DFT results

With r²SCAN, we obtain for monoclinic Sn3CO8 (C2) a calculated E_gap of 1.8 eV.
With HSE06@PBE, we obtain for monoclinic ZrGe2SiO8 (C2/m) a calculated E_gap of 4.1 eV.
Calculations on tetragonal ordered InP0.5As0.5 (P-4m2) (+2% [001] uniaxial strain, lateral dimensions fixed) with HSE06 yield a calculated E_gap of 0.6 eV.
Calculations on monoclinic Sc2GeSiO7 (Cm) with PBEsol0 yield a calculated E_gap of 7.1 eV.
Calculations on double perovskite La2CrFeO6 (R-3) with r²SCAN yield a calculated E_gap of 0.9 eV.
As measured, WS2 (P63/mmc) has a band gap of 1.38 eV. Calculations on WS2 (Fd-3m) with HSE06 yield a calculated E_gap of 0.0 eV.
Experimentally, unstrained RbCl (NaCl type, Fm-3m) has a band gap of 8.2 eV. With HSE06@PBE, we obtain for RbCl (Pm-3m) (-1.2% biaxial strain in the (110) plane) a calculated E_gap of 6.5 eV.
Calculations on SnSiTe2F2 (Pmn21) with GLLB-SC yield a calculated E_gap of 1.1 eV.
Calculations on ScGaN2 (P-4m2) (+4.5% uniaxial strain along [100]) with GW (G₀W₀@PBEsol) yield a calculated E_gap of 2.8 eV.
With BLYP, we obtain for monoclinic SnGeSb2Te5 (Cm) a calculated E_gap of 0.0 eV.
Calculations on monoclinic PtCo4Si10 (C2/m) with PBE yield a calculated E_gap of 0.0 eV.
With LDA, we obtain for trigonal WMoSSe3 (P3m1) (uniaxially strained by +1.5% along [0001]) a calculated E_gap of 0.8 eV.
With PBE+D3(BJ), we obtain for monoclinic V2PAsS6 (Cm) a calculated E_gap of 0.0 eV.
With HSE06, we obtain for trigonal ordered CdS0.5Se0.5 (P3m1) (+1.5% [0001] uniaxial strain, lateral dimensions fixed) a calculated E_gap of 1.7 eV.
With SCAN, we obtain for monoclinic Al3GaPAs3 (Cm) (+1.6% [010] uniaxial strain, lateral dimensions fixed) a calculated E_gap of 1.6 eV.
With HSE06@PBE, we obtain for Ge3Si3N8 (C2) (+1.6% biaxial strain in the (001) plane) a calculated E_gap of 4.2 eV.
With WC, we obtain for tetragonal Zr2HfSiO8 (I-4) a calculated E_gap of 4.0 eV.
Calculations on cubic titanium orthosilicate (TiSiO4) (F-43m) (under an applied pressure of 2 GPa) with GW (G₀W₀@PBE) yield a calculated E_gap of 7.2 eV.
Calculations on rhombohedral Rb2TeCl3Br3 (R3m) (+4.5% [11-20] uniaxial strain, lateral dimensions fixed) with HSE06@PBE yield a calculated E_gap of 2.9 eV.
With PBEsol, we obtain for orthorhombic ordered Hf0.25Zr0.75Se2 (Cmmm) a calculated E_gap of 0.0 eV.
Calculations on tetragonal InMg (P4/mmm) (biaxially strained by +2% in the (110) plane) with WC yield a calculated E_gap of 0.0 eV.
As measured, HfSe2 (P-3m1) has a band gap of 1.1 eV. Calculations on CdI2-type hafnium diselenide with HSE06 yield a calculated E_gap of 1.0 eV.
Calculations on monoclinic Ti3NbSi2Ge2 (Pm) with LDA yield a calculated E_gap of 0.0 eV.
Experiment gives unstrained RuAsS (arsenopyrite type, P21/c) an optical gap of 1.2 eV (298 K, approximate, diffuse reflectance). Calculations on RuAsS (P21/c) (on the lattice of FeAsS) with HSE06 yield a calculated E_gap of 1.7 eV.